Computed values

PBE+D3(BJ) run on Zn2SSe (space group P-4m2) finished: E_form = -0.76 eV per atom
GGA-PBEsol run on Hf4TaC5 (space group I4/mmm) finished: DOS within ~0.2 eV of E_F = 0.184 states/eV per atom
GGA-PBEsol run on MnCoFe6 (space group Pmm2), at 8 gigapascals finished: DOS within ~0.2 eV of E_F = 1.151 states/eV per atom
r²SCAN run on Co3Ni4Cu3 (space group P3m1), ε_biax = -1% in the (0001) plane finished: DOS within ~0.2 eV of E_F = 0.724 states/eV per atom, spin polarisation near the Fermi level = -58.53 %, largest atomic spin magnetic moment = 2.015 μB, elastic strain energy = 3.155 meV per atom, mean in-plane normal stress in the tension-positive convention = -4.845 GPa
GGA-PBE run on rutile HfO2 finished: a = 4.860 angstrom, unit cell dimension c = 3.224 angstrom, mass density = 9.181 g/cm3, nearest-neighbor distance averaged over all atoms = 2.095 angstrom, shortest O nearest-neighbour distance = 2.095 angstrom, longest center-to-vertex distance in the O coordination polyhedron = 2.098 angstrom [expt.: HfO2 (phase not stated): density 10.2 g/cm³]
GGA-PBEsol run on RbAu3Se2 (space group P-3m1), ε_biax = +3.6% in the (0001) plane (remark: without LO-TO splitting) finished: highest-frequency Γ mode without LO–TO splitting = 243 cm⁻¹
GFN1-xTB (tight binding) run on Mo4S7Se (space group P3m1), -3% biaxial strain in the (0001) plane (remark: doubtful: it relaxed to a cell whose proportions differ from the given one's by over 8%) finished: elastic strain energy = 19.62 meV per atom, mean in-plane normal stress in the tension-positive convention = -6.083 GPa
LDA run on VNbTa2Si2 (space group Amm2), at 6 GPa finished: DOS within ~0.2 eV of E_F = 0.507 states/eV per atom
GFN1-xTB (tight binding) run on SnSiGe2 (space group R3m), -1.6% uniaxial deformation along [0001] finished: cell volume per atom = 25.2 Å^3/atom
LDA run on AlBNAs (space group Pmm2) finished: DOS within ~0.2 eV of E_F = 0.198 states/eV per atom, average v_F = 8.423 10⁵ m/s
MACE-MPA-0 (machine-learned potential) run on MgGeTi2O6 (space group R3) finished: cell volume per atom = 11.4 Å^3/atom
GGA-PBEsol run on GeSiO4 (space group Cmmm), +0.8% biaxial strain in the (001) plane finished: cell volume per atom = 8.7 Å^3/atom
GGA-PBEsol run on wurtzite ZnO (space group P63mc) finished: cell volume per atom = 11.9 Å^3/atom [expt.: volume 11.90 Å³/atom (298 K, diffraction)]
SevenNet-0 (machine-learned potential) run on HfWO5 (space group Pmc21) finished: bulk modulus = 24 GPa
r²SCAN run on pyrochlore In2Ge2O7, at 6 gigapascals (remark: doubtful) finished: directional harmonic mean hole mass ⟨1/m_h*⟩⁻¹ = 1.851 m₀
MS2 run on B2 YZn finished: theoretical band gap E_g = 0.00 eV [expt.: band gap 0 eV (a metal, no gap)]